First-principles data

1. KBa2Cu3P3 [P-6m2], wavelength: 633, thickness: 10: GGA-PBEsol chroma √(a*² + b*²) 7, α_sol (flat surface) 62 %, luminous transmittance T_lum at a film thickness of 10 nm 60 %, width of the photon-energy interval showing hyperbolic behaviour 0.24 eV
2. TbPd2P2 [I4/mmm]: PBEsol, harmonic lowest non-acoustic phonon frequency at Γ using the PBEsol functional (negative values denote imaginary modes) 67 cm-1, highest zone-centre vibrational frequency in PBEsol neglecting LO–TO splitting 469 cm-1, PBEsol-calculated frequency of the lowest-lying cell-doubling phonon (negative for an unstable mode) 45 cm-1, largest imaginary phonon frequency from PBEsol (shown as negative, 0 if none) 0 cm-1, ω_max (PBEsol phonons) 469 cm-1, mean vibrational frequency calculated with the PBEsol functional 177 cm-1
3. MgPdSn [P-62m]: r²SCAN heat of formation -0.52 eV per atom
4. LuRh2Ge2 [I4/mmm]: r²SCAN calculated E_gap 0.00 eV
5. BaHgI2 [Fm-3m]: HSE06 calculated E_gap 2.80 eV
6. GeO2 (germanium oxide) [P-31m]: HSE06 calculated E_gap 3.21 eV [measured: GeO2 (amorphous): optical gap 5.63 eV]
7. BaCuH3 [Pm-3m]: r²SCAN mass per unit volume 5.66 g/cm^3, cohesion energy 2.94 eV per atom, Fermi-level density of states 0.06 per eV per atom
8. Ba2ZnTeO6 [Fm-3m]: an optimally tuned hybrid with spin-orbit coupling calculated E_gap 3.23 eV [measured: Ba2ZnTeO6 (12-layer polytype, R-3m): band gap 3.52 eV (powder, UV-visible absorption)]